Calculated properties

At the DFT (r2SCAN) level, Ca5Mg4 (C2/m) shows a mean Bader charge (Ca) of 1.14 e and a mean Bader charge (Mg) of -1.43 e.
At the r2SCAN+U level, Ga2AlVO6 (C2/c) shows an elastic constant (C11) of 314 GPa, an elastic constant (C12) of 121 GPa, an elastic constant (C13) of 132 GPa, an elastic constant (C22) of 343 GPa, an elastic constant (C23) of 132 GPa and an elastic constant (C33) of 351 GPa.
At the DFT (r2SCAN) level, KNp4O12 (Im-3m) shows a net spin moment (with spin-orbit coupling) of 0.36 μB per formula unit.
At the r2SCAN+U level, Fe2SiO4 (iron orthosilicate) (Pnma) shows a bulk over shear modulus of 3.01, a longitudinal sound speed of 6.75 km/s, a transverse sound speed of 3.24 km/s, a mean sound speed of 3.64 km/s, a Debye temperature of 487 K and a minimum lattice thermal conductivity of 1.5 W/(m K). Experiment gives Fe2SiO4 (Pnma) a longitudinal speed of sound of 6.84 km/s (298 K), a transverse speed of sound of 3.49 km/s (fayalite (olivine)), a mean speed of sound of 3.786 km/s (measured elastic constants) and a Debye temperature of 691 K (olivine (α), 350 to 700 K, calorimetric, mean over 350-700 K, from heat capacity).
At the DFT (r2SCAN) level, Nb6VRh (Pm-3) shows a mean Bader charge (Nb) of 0.29 e, a mean Bader charge (V) of 0.05 e and a mean Bader charge (Rh) of -1.80 e.
At the DFT (r2SCAN) level, Ba2PdHfO6 (Fm-3m) shows a r2SCAN gap without the coupling of 1.53 eV.
At the DFT (r2SCAN) level, LiEuSiO4 (P21/c) shows an electrons per atom (filled shells, Eu 5d) of 1.1, a band centre from the valence band top (filled shells, Eu 5d) of -3.05 eV, an electrons per atom (filled shells, Eu 4f) of 6.2, a band centre from the valence band top (filled shells, Eu 4f) of -0.79 eV, an electrons per atom (filled shells, Si 3p) of 0.9 and a band centre from the valence band top (filled shells, Si 3p) of -4.04 eV.
At the DFT (r2SCAN) level, NaLaMgPoO6 (P21/m) shows a field gradient Vzz (Po) of -5.94 ×10²¹ V/m² and a field gradient's asymmetry (Po) of 0.26.
At the DFT (r2SCAN) level, Ba8AlSn2 (C2/m) shows a states at the Fermi level per eV per atom of its element (Ba 5d) of 0.30, a states at the Fermi level per eV per atom of its element (Al 3p) of 0.19, a states at the Fermi level per eV per atom of its element (Sn 5s) of 0.014 and a states at the Fermi level per eV per atom of its element (Sn 5p) of 0.057.
At the r2SCAN+U shifted to the HSE06 gap level, Na4CrO4 (P-1) shows a refractive index at 589 nm (at 52° from b) of 1.71, a refractive index at 589 nm (at 40° from a) of 1.73 and a refractive index at 589 nm (at 38° from c) of 1.76.
At the DFT (r2SCAN) level, LaScPd2Ge2 (P-3m1) shows an energy of formation of -1.0 eV per atom.
At the DFT (r2SCAN) level, HfSe (P63/mmc) shows a permittivity at 633 nm (ε1) of 1.4 and a permittivity at 633 nm (ε2) of 17.
At the DFT (r2SCAN) level, Gd3ScO (Pm-3m) shows a field gradient's asymmetry (O) of 0.00, a quadrupole coupling size (O) of 0.239 MHz and a highest NQR line (O) of 0.072 MHz.
According to DFT (r2SCAN), Pt6SnBi (P4/mmm) has a states at the Fermi level of 0.43 per eV per atom.
At the r2SCAN + SOC level, C15H13NO7S (P-1) shows a valence spin splitting of 0.00 meV, a valence spin splitting coefficient α of 0.00 eV Å, a conduction spin splitting of 0.00 meV and a conduction spin splitting coefficient α of 0.00 eV Å.
According to DFT (r2SCAN), La4Ag3Au (Pm) has a nearest neighbours (Ag–Ag) of 2.98 Å, a nearest neighbours (Ag–Au) of 3.05 Å, a nearest neighbours (La–Au) of 3.15 Å and a nearest neighbours (La–Ag) of 3.17 Å.